As measured, ThO2 (fluorite (cubic), Fm-3m) has a band gap of 5.4 eV (single crystal, spectroscopic ellipsometry).
Q: What does HSE06 give for tetragonal thorium oxide [No. 129]?
A: The theoretical VBM–CBM gap is 3.6 eV.

Q: What does r2SCAN+rVV10 give for monoclinic Bi2ScGaO6 [No. 8]?
A: The magnetization M is 0.0 μB per atom.

Q: What does r2SCAN0 give for Ba3Sc2O5Cl2 [I4/mmm]?
A: The mean atomic volume is 18 Å3/atom.

Q: What does r2SCAN+rVV10 give for CaBiO2Br [Cmcm]?
A: The mass density is 6.20 g/cc, the energy relative to competing phases is -75 meV atom⁻¹ and the cohesive energy is 4.55 eV atom⁻¹.

Q: What does PBE give for orthorhombic CDA?
A: The formation energy per atom is -1.4 eV atom⁻¹.

Task: estimate the r2SCAN with spin-orbit coupling result for hexagonal TlScS2 [No. 194].
Answer: VB-edge spin splitting Δv from r2SCAN 0.000 meV, r2SCAN-calculated Rashba SOC parameter α of the VB edge 0.00 eV Å, r2SCAN spin splitting at the conduction band minimum 0.000 meV, r2SCAN Rashba coefficient αR at the CBM 0.00 eV Å and valley splitting at the valence band maximum (r2SCAN) 0.000 meV

Task: estimate the r2SCAN+U result for Co2O3 [P-1].
Answer: highest magnetic moment on any atom 2.93 Bohr magnetons and magnetization 1.01 T

Q: What does r2SCAN+U give for rhombohedral BaTiO3 [R3m]?
A: The magnetization M is 0.0 μB per atom.

Q: What does r2SCAN give for Cs2FeVO5 [P21]?
A: The mean atomic volume is 21 Å3/atom.

Q: What does r2SCAN+U give for monoclinic Li9Fe5O14 [No. 5]?
A: The mass density is 3.88 g/cc and the energy relative to competing phases is 17 meV atom⁻¹.

In the lab, MnO (Fm-3m) shows a cohesive energy of 915.1 kJ/mol (enthalpy of atomisation at 298 K). In the lab, MnO (manganosite, cubic, Fm-3m) shows a density of 5.37 g/cm³.
Q: What does r2SCAN give for tetragonal manganese monoxide [No. 136]?
A: The mass density is 4.35 g/cc, the energy relative to competing phases is 36 meV atom⁻¹ and the cohesive energy is 4.90 eV atom⁻¹.

Measurements on Li2TeO4 (tetragonal, distorted inverse spinel, P4122) find a density of 4.48 g/cm³ (measured density).
Q: What does r2SCAN+rVV10 give for orthorhombic lithium tellurate [No. 65]?
A: The mass density is 4.44 g/cc and the cohesive energy is 4.11 eV atom⁻¹.

Q: What does r2SCAN give for hexagonal LaRh5 [No. 191]?
A: The mean atomic volume is 17 Å3/atom.

Task: estimate the DD-r2SCANH with spin-orbit coupling result for tetragonal Cu3In3SiSe8 [No. 81].
Answer: Eg^dir − Eg (DD-r2SCANH) 0.00 eV

Q: What does r2SCAN+U+rVV10 give for orthorhombic W2HBr5 [No. 40]?
A: The magnetization M is 0.0 μB per atom.

Q: What does r2SCAN+U give for CsVTeO6 [Imma]?
A: The formation energy per atom is -1.8 eV atom⁻¹.

Task: estimate the a fit to the RPA's screening (on r2SCAN's bands) result for Na8P2Se [Immm].
Answer: inverse range of the dielectric screening 1.04 Å⁻¹

Task: estimate the r2SCAN result for tetragonal EuOs2Si2 [No. 139].
Answer: magnetization M 1.4 μB per atom

Q: What does r2SCAN+rVV10 give for monoclinic Ge2SiO6 [No. 10]?
A: The rigidity modulus is 73 GPa and the modulus of elasticity is 174 GPa.

Task: estimate the G₀W₀@HSE06 result for cotunnite-type strontium dihydride (start: HSE06).
Answer: minimum direct energy gap Eg from HSE06-based G₀W₀ 6.33 eV and excess of the smallest direct quasiparticle bandgap over the fundamental one in one-shot GW from HSE06 0.77 eV

Q: What does HSE06 give for monoclinic Ru3As4Te2 [No. 14]?
A: The theoretical VBM–CBM gap is 1.5 eV.

Q: What does PBE give for YCuAl [P-62m]?
A: The magnetization M is 0.0 μB per atom.

Q: What does r2SCAN give for KMgP [P4/nmm]?
A: The mean atomic volume is 25 Å3/atom.

Task: estimate the r2SCAN result for Cs2SrF4 [Pbam].
Answer: mass density 4.26 g/cc, energy relative to competing phases 37 meV atom⁻¹ and cohesive energy 4.37 eV atom⁻¹